Calculated properties

When CdZnBeTe3 in Cc, monoclinic is calculated with r²SCAN, the volume is 28.3 A^3/atom.
We ran GGA-PBEsol on aluminum antimonide in P63/mmc, hexagonal (+2% biaxial strain in the (0001) plane) and found that its length of lattice vector a is 4.151 angstrom, its unit-cell parameter c is 6.260 angstrom, its mass per unit volume is 5.287 g/cm^3, its mean NN distance is 2.863 angstrom, its minimum distance from Sb to its nearest neighbors is 2.863 angstrom and its longest Sb bond length in the first coordination shell is 2.863 angstrom. As measured, unstrained AlSb (cubic, F-43m) has a density of 4.26 g/cm³ (298 K).
When strontium thioaluminate in I422, tetragonal is calculated with GGA-PBEsol, the volume is 22.8 A^3/atom.
We ran LDA on calcium tungsten oxide in P2/c, monoclinic and found that its structural energy difference relative to the I41/a form is 0.790 meV per atom.
We ran r2SCAN0 on In2GaAlP4 in I-4 and found that its calculated minimum direct band gap is 3.152 eV.
We ran PET-MAD-S 1.6 (machine-learned potential) on MoTiSi2 in Pmm2, orthorhombic and found that its volume is 14.5 A^3/atom.
We ran r²SCAN on Al5PSb4 in I-4, tetragonal (+1.2% biaxial strain in the (001) plane) and found that its length of lattice vector a is 9.649 angstrom, its unit-cell parameter c is 5.966 angstrom, its mass per unit volume is 3.904 g/cm^3, its mean NN distance is 2.542 angstrom, its minimum distance from Al to its nearest neighbors is 2.415 angstrom and its longest Al bond length in the first coordination shell is 2.689 angstrom.
We ran r²SCAN on Ag5YBa2S6 in C2/m, monoclinic and found that its lowest optical phonon frequency at Γ (imaginary shown as negative) is 31.96 1/cm, its relative permittivity εr (electronic contribution, averaged over directions) is 6.449 and its n∞ (orientational average) is 2.539.
When NiRhZn4 in I4/mmm, tetragonal is calculated with optB86b-vdW, the N(E) within ~0.2 eV of EF is 0.383 states/eV per atom.
We ran r²SCAN on Na2Cs2SIBr in I4mm, tetragonal and found that its mass per unit volume is 3.261 g/cm^3, its mean NN distance is 3.144 angstrom, its length of lattice vector a is 5.318 angstrom, its unit-cell parameter c is 19.83 angstrom and its S-site bond length averaged over the 6 nearest neighbours is 2.885 angstrom.
We ran r²SCAN on GaAlIn2B2As6 in P1, triclinic and found that its electron effective mass m* is 0.27 m_0.
We ran GGA-PBEsol on BiCuO2 in C2/m, monoclinic and found that its bulk modulus B0 is 63 GPa.
When Hg2SrAs2 in R-3m, rhombohedral (on the lattice of SrSn2As2) is calculated with GGA-PBEsol, the mean NN distance is 2.663 angstrom and the Hg-site bond length averaged over the 3 nearest neighbours is 2.536 angstrom.
When AlSc2YN4 in R3m, rhombohedral is calculated with EV93, the directionally averaged hole effective mass (harmonic mean) is 0.429 m_0.
We ran r²SCAN on ReTa4 in R-3m, rhombohedral and found that its lowest optical phonon frequency at Γ (imaginary shown as negative) is 141.2 1/cm.
We ran HSE06 on CdZnSeTe in I212121 (at 8 GPa) and found that its length of lattice vector a is 5.927 angstrom, its b lattice parameter is 5.943 angstrom, its unit-cell parameter c is 11.58 angstrom, its mass per unit volume is 6.259 g/cm^3 and its mean NN distance is 2.477 angstrom.
When manganese aluminum boride MAB phase (+2% uniaxial strain along [100]) is calculated with PET-OMat-S (machine-learned potential), the volume is 9.1 A^3/atom. When unstrained Mn2AlB2 (Cmmm) is measured, the volume is 9.35 Å³/atom (diffraction).
When Ba2Ag2Bi2SeS5 in Pm is calculated with HSE06, the average distance from Se to its 5 nearest neighbors is 3.052 angstrom and the average distance from S to its 5 nearest neighbors is 2.922 angstrom.
When Hf2ZrSSe5 in P3m1, trigonal is calculated with TM, the calculated minimum direct band gap is 1.221 eV.
We ran PET-OMat-S (machine-learned potential) on ZnMgS2 in P3m1, trigonal (at 8 GPa) and found that its volume is 19.5 A^3/atom.
When Pb3SnS4 in R-3m is calculated with PBEsol0+SOC, the volume is 25.0 A^3/atom.
When GaInHf4O2 in P-6m2, hexagonal is calculated with GGA-PBEsol, the N(E) within ~0.2 eV of EF is 0.659 states/eV per atom, the polycrystalline shear modulus in the Voigt-Reuss-Hill approximation is 71.58 GPa, the isotropic Young's modulus in the Voigt–Reuss–Hill (VRH) scheme is 186.2 GPa, the elastic constant C11 is 252.2 GPa, the elastic constant C12 is 82.71 GPa and the elastic constant C13 is 128.1 GPa.
We ran PET-MAD-S 1.6 (machine-learned potential) on Zr5GeTa2C2 in I4/mmm, tetragonal (remark: doubtful: the cell and its end members may not have kept one structure) and found that its Zr3TaC–Ge3TaC mixing energy (Pm-3m endmembers as reference) is -101.5 meV per atom.
When CuAu-type copper indium telluride is calculated with HSE12s (remark: doubtful: the k-points may have missed a band edge, or a crossing of bands), the calculated band gap is 0.92 eV. Experimentally, CuInTe2 (I-42d) has a band gap of 1.06 eV.
When PbSn2Ta9 in C2/m, monoclinic (-3.6% biaxial strain in the (100) plane) is calculated with HSE06, the N(E) within ~0.4 eV of EF is 0.688 states/eV per atom, the strain energy is 34.88 meV per atom and the ⟨σ∥⟩ (tension positive) is -5.294 GPa.
We ran r²SCAN on CdGaAlSeS2Te in P1 (on the lattice of MgGaAlSeS2Te) (remark: without LO-TO splitting) and found that its highest optical phonon frequency at Γ is 439 1/cm.
When AgTi2 in I4/mmm, tetragonal is calculated with AM05, the N(E) within ~0.2 eV of EF is 0.756 states/eV per atom and the average Fermi velocity is 3.143 10⁵ m/s.
We ran r²SCAN on magnesium germanium phosphide in P-4m2, tetragonal (-0.5% uniaxial strain along [100]) (remark: without LO-TO splitting) and found that its highest optical phonon frequency at Γ is 394 1/cm.
We ran r²SCAN on Ba3Na3P2Sb in P-62m, hexagonal and found that its electron effective mass m* is 0.37 m_0.
We ran HISS+SOC on YLaCN2O2 in P3m1, trigonal and found that its calculated band gap is 5.65 eV.
We ran GGA-PBEsol on Ga3InSb3As in Pmm2, orthorhombic and found that its volume is 28.4 A^3/atom.
We ran OFR2 on Zn3PbSSe3 in Pmm2, orthorhombic (remark: doubtful) and found that its directionally averaged hole effective mass (harmonic mean) is 0.485 m_0.